Nb3Rh (Fm-3m) by PBEsol => atomic volume 16.3 Å3/atom; vs observed: Nb3Rh (Pm-3n): volume 16.73 Å³/atom (diffraction)
Ti2GaSn (I-4m2) by PBEsol => atomic volume 17.1 Å3/atom
NiAl (C2/m) by MS-PBEl => density of states within about 0.2 eV of the Fermi energy 0.370 states/eV per atom, average Fermi velocity 4.916 10⁵ m/s
MgCdZnTeSe2 (Pm) by LDA (remark: doubtful: it includes the strain energy of another functional's geometry) => energy of mixing ΔE_mix (reference states: MgCdZnTe3 and MgCdZnSe3, both in space group R3m) 12.04 meV atom⁻¹
NaKInGaF6 (F-43m) by LDA => direction-averaged optical dielectric constant 2.864, long-wavelength index of refraction (isotropic average) 1.692, birefringence (ne − no) 0.000
ZrVCu (Imma), at the lattice parameters of ZrVIr by BEEF-vdW => magnetic moment per atom 0.17 μB per atom
Al8PAs3Sb4 (R3m) by r2SCAN (remark: without LO-TO splitting) => highest phonon wavenumber at q = 0 (without LO–TO splitting) 433 cm^-1
zinc-blende CdTe (F-43m) by PBEsol => atomic volume 34.2 Å3/atom; vs observed: volume 34.01 Å³/atom (diffraction)